When Pb2ZrSnO6 in Amm2 is calculated with GGA-PBEsol, the harmonic average of the effective mass of holes over crystal directions is 0.640 m₀.
When HfZrTiN3 in P3m1 (+2.25% biaxial strain in the (0001) plane, other dimensions held) is calculated with GGA-PBEsol, the mean NN distance is 2.224 Å, the d_min(Ti–first shell) is 2.177 Å and the longest Ti–X distance (X = first-shell neighbor) is 2.231 Å.
We ran GGA-PBEsol on Ga2Al5As7 in C2 (C2-ordered, unlike-pair fraction 43%) and found that its ρ is 4.122 g/cm³, its mean NN distance is 2.460 Å, its lattice parameter a is 12.72 Å, its b-axis length is 5.687 Å, its unit-cell edge length c is 8.989 Å and its lattice angle β of the conventional cell is 98.12 °.
When ordered W0.5Mo0.5S2 in P-6m2 is calculated with LDA, the elastic tensor component C33 is 55.03 GPa, the elastic tensor component C44 is 21.12 GPa and the polycrystalline Poisson's ratio ν (Hill average) is 0.198.
We ran MACE-MPA-0+D3(BJ) (machine-learned potential) on ordered Mg0.6Zn0.4Se in I4/mmm and found that its mean atomic volume is 19.3 Å³/atom.
When Ge5Si9 in R3m (+1.5% biaxial strain in the (10-10) plane) is calculated with GGA-PBE, the unit-cell edge length c is 68.43 Å, the ρ is 3.317 g/cm³, the mean NN distance is 2.406 Å, the d_min(Si–first shell) is 2.383 Å, the longest Si–X distance (X = first-shell neighbor) is 2.459 Å and the (10-10) out-of-plane strain is -0.674 %.
When LaMn2Si2 in I4/mmm is calculated with MS2, the DOS within ~0.2 eV of E_F is 0.568 states/eV per atom, the spin polarisation near the Fermi level is -36.51 % and the largest on-site spin moment is 2.146 μ_B. In the lab, it shows an ordered moment of 2.4 μB (for Mn, roughly, the total moment in a canted structure, at 2 K, by neutron diffraction).
When Hf2CSi in R-3m is calculated with GGA-PBE, the DOS within ~0.2 eV of E_F is 0.363 states/eV per atom.
We ran r²SCAN on Hf5C5O2 in C2/m (on the lattice of Hf5N5O2) and found that its DOS within ~0.4 eV of E_F is 0.198 states/eV per atom.
We ran WC on ordered In0.75Ga0.25P0.5As0.5 in Cm (-1.6% (010) biaxial strain) and found that its mean atomic volume is 25.3 Å³/atom.
When LaYO3 in P21/m is calculated with GGA-PBEsol, the static dielectric constant κ is 20.8. As measured, LaYO3 (Pnma) has a static permittivity of 29 (film, La2O3 and Y2O3 combined 1:1).
When tetragonal BaTiO3 in P4mm (+0.8% biaxial strain in the (100) plane) is calculated with PET-OMAD-S (machine-learned potential) (remark: without LO-TO splitting), the highest phonon wavenumber at q = 0 (without LO–TO splitting) is 531 cm⁻¹. Experimentally, unstrained BaTiO3 (P4mm) has a highest zone-centre phonon of 515 cm⁻¹ (single crystal, Raman).
When Be12Ta in I4/mmm is calculated with GGA-PBEsol, the mean atomic volume is 8.5 Å³/atom.
When BiAl3O6 in Pm is calculated with GGA-PBEsol, the ρ is 4.522 g/cm³, the mean NN distance is 1.782 Å, the lattice parameter a is 4.481 Å, the b-axis length is 3.148 Å, the unit-cell edge length c is 10.27 Å and the lattice angle β of the conventional cell is 101.8 °.
When InBiOTe in P4/nmm is calculated with GGA-PBEsol, the ρ is 8.276 g/cm³, the mean NN distance is 2.732 Å, the lattice parameter a is 4.053 Å, the unit-cell edge length c is 11.42 Å and the average of the 8 shortest interatomic distances from the In site is 3.109 Å.
We ran rev-vdW-DF2 on GaAl2N3 in Cm (+1% (001) biaxial strain) and found that its theoretical electronic band gap is 3.00 eV. In the lab, GaAl2N3 (alloy, P63mc) shows a band gap of 4.87 eV (film, optical transmittance and reflectance).
We ran PET-MAD-S 1.6 (machine-learned potential) on ordered Mg0.5Hg0.5Se0.5Te0.5 in Pmm2 and found that its bulk modulus B is 42 GPa.
We ran r²SCAN on galena (PbS) and found that its polycrystalline Poisson's ratio ν (Hill average) is 0.265, its longitudinal wave velocity of the polycrystalline aggregate is 3.683 km/s, its transverse acoustic velocity v_T in polycrystalline form is 2.082 km/s and its Debye temperature (elastic) is 230.7 K. In experiments on it, the Poisson's ratio is 0.267 (treated as isotropic solid), the longitudinal speed of sound is 4080 m/s (cubic, 298 K), the transverse speed of sound is 1910 m/s (NaCl type) and the Debye temperature is 228 K.
When BaCa2PbO in P4/mmm (-0.5% (100) biaxial strain) is calculated with SevenNet-0 (machine-learned potential) (remark: without LO-TO splitting), the highest phonon wavenumber at q = 0 (without LO–TO splitting) is 266 cm⁻¹.
We ran GGA-PBEsol on Ti4MoN5 in R-3m and found that its mean atomic volume is 9.4 Å³/atom.
We ran GGA-PBEsol on ordered Sn0.25Si0.75O2 in C2/m (at p = 9 GPa) and found that its theoretical electronic band gap is 3.71 eV.
When CoPd in P-6m2 ([0001] axis strained by +1.5%, remaining dimensions unchanged) is calculated with MACE-MPA-0 (machine-learned potential), the lowest ω_opt(Γ) (< 0 if imaginary) is 117.6 cm⁻¹.
When NaVO2 in C2/m is calculated with WC, the theoretical electronic band gap is 0.00 eV.
When YAl3Ga2N6 in P3m1 (-3.6% equibiaxial strain in (0001), other strain components zero) is calculated with PET-OMat-S (machine-learned potential), the lowest ω_opt(Γ) (< 0 if imaginary) is 87.74 cm⁻¹.
When a sheet of Hf2Zr3S10 is calculated with GGA-PBE, the lattice parameter a is 3.673 Å, the b-axis length is 31.79 Å, the mean NN distance is 2.562 Å, the out-of-plane distance between the outermost atoms is 2.916 Å, the d_min(Zr–first shell) is 2.571 Å and the longest Zr–X distance (X = first-shell neighbor) is 2.576 Å.
When Ta2O5 in Cmmm (under uniaxial strain of +3% in the [100] direction) is calculated with GGA-PBE, the harmonic average of the effective mass of holes over crystal directions is 2.323 m₀, the E_strain is 9.471 meV per atom and the longitudinal stress in uniaxial tension (+) or compression (−) is 7.352 GPa.
We ran LAK on an isolated sheet of MoS2 (under an in-plane biaxial strain of +1%) and found that its lowest ω_opt(Γ) (< 0 if imaginary) is 276.4 cm⁻¹.
We ran GW (G₀W₀@PBE) on ScLuO3 in P3m1 (remark: doubtful) and found that its theoretical lowest direct bandgap is 4.458 eV.
When In3NPAs in P3m1 is calculated with GGA-PBEsol, the ΔH_f is 0.04 eV/atom.
We ran mBJ on ordered Zr0.75Ti0.25O2 in Amm2 (at p = 8 GPa) and found that its theoretical lowest direct bandgap is 3.840 eV.
When wurtzite ZnO (under uniaxial strain of +0.75% in the [11-20] direction) is calculated with PET-OMat-S+D3(BJ) (machine-learned potential), the lowest ω_opt(Γ) (< 0 if imaginary) is 95.62 cm⁻¹.
We ran GGA-PBE on Cu2CoSnSe4 in C2 (+2% biaxial strain in the (001) plane) and found that its longest Sn–X distance (X = first-shell neighbor) is 2.665 Å and its (001) out-of-plane strain is -1.608 %.